{"compound": "tetragonal Al2TeSe4", "space_group": "I4/m, no. 87", "system": "pressure: 1 GPa", "method": "r²SCAN", "length of lattice vector a [Å]": 7.538, "c-axis length [Å]": 6.335, "D_calc [g/cm³]": 4.589, "mean nearest-neighbor separation [Å]": 2.467, "minimum first-shell distance around Te [Å]": 2.830, "longest Te–X distance (X = first-shell neighbor) [Å]": 2.830}
{"compound": "MgCuZnCdSe4", "space_group": "I-4", "system": "at 6 GPa", "method": "r²SCAN", "length of lattice vector a [Å]": 5.684, "c-axis length [Å]": 11.10, "D_calc [g/cm³]": 5.388, "mean nearest-neighbor separation [Å]": 2.389, "minimum first-shell distance around Se [Å]": 2.333, "longest Se–X distance (X = first-shell neighbor) [Å]": 2.571}
{"compound": "hexagonal Hf4AlC2Te", "space_group": "P-6m2, no. 187", "method": "r²SCAN", "length of lattice vector a [Å]": 3.389, "c-axis length [Å]": 13.72, "D_calc [g/cm³]": 10.87, "mean nearest-neighbor separation [Å]": 2.463}
{"compound": "hexagonal TiGaB", "space_group": "P-6m2, no. 187", "system": "under biaxial strain of -1% in the (0001) plane", "method": "GGA-PBEsol", "length of lattice vector a [Å]": 3.485, "c-axis length [Å]": 3.357, "D_calc [g/cm³]": 6.037, "mean nearest-neighbor separation [Å]": 2.215, "minimum first-shell distance around Ti [Å]": 2.620, "longest Ti–X distance (X = first-shell neighbor) [Å]": 2.620}
{"compound": "monoclinic Mg3ZnSeTe3", "space_group": "Cm, no. 8", "method": "r²SCAN", "length of lattice vector a [Å]": 14.67, "length of lattice vector b [Å]": 4.416, "c-axis length [Å]": 7.657, "D_calc [g/cm³]": 4.075, "mean nearest-neighbor separation [Å]": 2.637, "angle β between the conventional lattice vectors a and c [deg]": 99.71}
{"compound": "orthorhombic Mg3ZnO4", "space_group": "Imm2, no. 44", "system": "pressure: 8 GPa", "method": "r²SCAN", "length of lattice vector a [Å]": 3.423, "length of lattice vector b [Å]": 8.321, "c-axis length [Å]": 5.903, "D_calc [g/cm³]": 3.996, "mean nearest-neighbor separation [Å]": 1.969, "minimum first-shell distance around Zn [Å]": 1.970}
{"compound": "2H-SnS2", "space_group": "P-3m1, no. 164", "system": "uniaxially strained by +1.6% along [11-20]", "method": "r2SCAN+D3(BJ)", "length of lattice vector a [Å]": 3.662, "c-axis length [Å]": 5.916, "D_calc [g/cm³]": 4.375, "mean nearest-neighbor separation [Å]": 2.559, "minimum first-shell distance around S [Å]": 2.559, "longest S–X distance (X = first-shell neighbor) [Å]": 2.583, "experimental value": "unstrained SnS2 (CdI2 type, P-3m1): a = 3.65, c = 5.89 Å; unstrained SnS2 (hexagonal, P-3m1): density = 4.5 g/cm³"}
{"compound": "tetragonal NiSe", "space_group": "P4_2/mmc, no. 131", "method": "r²SCAN", "length of lattice vector a [Å]": 3.490, "c-axis length [Å]": 6.078, "D_calc [g/cm³]": 6.175, "mean nearest-neighbor separation [Å]": 2.314, "average distance from Se to its 4 nearest neighbors [Å]": 2.314, "experimental value": "NiSe (mäkinenite (γ), R3m): density = 7.22 g/cm³ (calculated from X-ray cell)"}
{"compound": "Zr2S", "space_group": "P-3m1", "method": "r²SCAN", "length of lattice vector a [Å]": 3.533, "c-axis length [Å]": 5.642, "D_calc [g/cm³]": 5.839, "mean nearest-neighbor separation [Å]": 2.580, "average distance from Zr to its 3 nearest neighbors [Å]": 2.580}
{"compound": "rhombohedral CdGa4As4Se", "space_group": "R3m, no. 160", "method": "r²SCAN", "length of lattice vector a [Å]": 4.043, "c-axis length [Å]": 50.44, "D_calc [g/cm³]": 5.373, "mean nearest-neighbor separation [Å]": 2.470}
{"compound": "MgHgS2", "space_group": "R-3m", "method": "GGA-PBEsol", "length of lattice vector a [Å]": 3.935, "c-axis length [Å]": 21.33, "D_calc [g/cm³]": 5.035, "mean nearest-neighbor separation [Å]": 2.379}
{"compound": "trigonal In3Al3As2Sb4", "space_group": "P3m1, no. 156", "method": "r²SCAN", "length of lattice vector a [Å]": 4.389, "c-axis length [Å]": 21.58, "D_calc [g/cm³]": 4.899, "mean nearest-neighbor separation [Å]": 2.644}
{"compound": "orthorhombic HOF", "space_group": "P2_12_12_1, no. 19", "system": "pressure: 2 GPa", "method": "HSE06+D3", "length of lattice vector a [Å]": 3.956, "length of lattice vector b [Å]": 4.738, "c-axis length [Å]": 5.675, "D_calc [g/cm³]": 2.248, "mean nearest-neighbor separation [Å]": 1.134, "minimum first-shell distance around O [Å]": 0.993}
{"compound": "triclinic K3ZnF6", "space_group": "P-1, no. 2", "system": "under biaxial strain of +3% in the (001) plane", "method": "r²SCAN", "length of lattice vector a [Å]": 6.168, "length of lattice vector b [Å]": 6.175, "c-axis length [Å]": 6.014, "D_calc [g/cm³]": 3.012, "mean nearest-neighbor separation [Å]": 2.138, "minimum first-shell distance around F [Å]": 1.929}
{"compound": "monoclinic SrBi2O4", "space_group": "C2/m, no. 12", "system": "uniaxially strained by +2% along [001]", "method": "r2SCAN+D3(BJ)", "length of lattice vector a [Å]": 19.24, "length of lattice vector b [Å]": 4.320, "c-axis length [Å]": 6.157, "D_calc [g/cm³]": 7.416, "mean nearest-neighbor separation [Å]": 2.127, "minimum first-shell distance around Bi [Å]": 2.009, "experimental value": "SrBi2O4 (C2/m): a = 19.301, b = 4.356, c = 6.105 Å (X-ray powder diffraction, on the paper's own axes); unstrained SrBi2O4 (C2/m): density = 7.392 g/cm³ (from XRD lattice parameters)"}
{"compound": "KNbO3", "space_group": "Amm2", "method": "r²SCAN", "length of lattice vector a [Å]": 3.966, "length of lattice vector b [Å]": 5.715, "c-axis length [Å]": 5.741, "D_calc [g/cm³]": 4.594, "mean nearest-neighbor separation [Å]": 2.071, "minimum first-shell distance around O [Å]": 1.873, "experimental value": "a = 4.007 Å (perovskite, on the paper's own axes), density = 4.621 g/cm³ (orthorhombic, single crystal)"}
{"compound": "trigonal GaAlNP", "space_group": "P3m1, no. 156", "system": "uniaxially strained by -1.5% along [11-20]", "method": "r²SCAN", "length of lattice vector a [Å]": 3.500, "c-axis length [Å]": 11.48, "D_calc [g/cm³]": 3.900, "mean nearest-neighbor separation [Å]": 2.040, "minimum first-shell distance around Ga [Å]": 2.079, "longest Ga–X distance (X = first-shell neighbor) [Å]": 2.354}
{"compound": "monoclinic Hg3SeTe2", "space_group": "C2, no. 5", "method": "HSE", "length of lattice vector a [Å]": 7.960, "length of lattice vector b [Å]": 4.792, "c-axis length [Å]": 10.21, "D_calc [g/cm³]": 7.987, "mean nearest-neighbor separation [Å]": 2.589}
{"compound": "orthorhombic In3Ga2AsSb4", "space_group": "Imm2, no. 44", "method": "r²SCAN", "length of lattice vector a [Å]": 4.450, "length of lattice vector b [Å]": 4.451, "c-axis length [Å]": 31.56, "D_calc [g/cm³]": 5.555, "mean nearest-neighbor separation [Å]": 2.702}
{"compound": "KNaLiVSe4", "space_group": "I-4", "method": "r²SCAN", "length of lattice vector a [Å]": 7.163, "c-axis length [Å]": 8.566, "D_calc [g/cm³]": 3.294, "mean nearest-neighbor separation [Å]": 2.545}
{"compound": "tetragonal CoGa2Se4", "space_group": "I-42m, no. 121", "system": "under biaxial strain of +0.75% in the (001) plane", "method": "HSE", "length of lattice vector a [Å]": 5.507, "c-axis length [Å]": 11.28, "D_calc [g/cm³]": 4.991, "mean nearest-neighbor separation [Å]": 2.439, "minimum first-shell distance around Se [Å]": 2.437, "longest Se–X distance (X = first-shell neighbor) [Å]": 2.450}
{"compound": "rhombohedral SrZnO2", "space_group": "R-3m, no. 166", "system": "pressure: 12 GPa", "method": "HSE", "length of lattice vector a [Å]": 3.548, "c-axis length [Å]": 17.85, "D_calc [g/cm³]": 4.734, "mean nearest-neighbor separation [Å]": 1.888, "minimum first-shell distance around Zn [Å]": 1.715, "longest Zn–X distance (X = first-shell neighbor) [Å]": 1.715}
{"compound": "monoclinic HfZrS2Se2", "space_group": "P2/m, no. 10", "method": "r2SCAN+D3(BJ)", "length of lattice vector a [Å]": 6.061, "length of lattice vector b [Å]": 3.703, "c-axis length [Å]": 6.419, "D_calc [g/cm³]": 5.669, "mean nearest-neighbor separation [Å]": 2.591, "average distance from Zr to its 6 nearest neighbors [Å]": 2.642}
{"compound": "rhombohedral Ba2MgB2O6", "space_group": "R-3m, no. 166", "method": "r²SCAN", "length of lattice vector a [Å]": 5.352, "c-axis length [Å]": 16.57, "D_calc [g/cm³]": 5.050, "mean nearest-neighbor separation [Å]": 1.698, "experimental value": "a = 5.343, c = 16.52 Å (X-ray diffraction)"}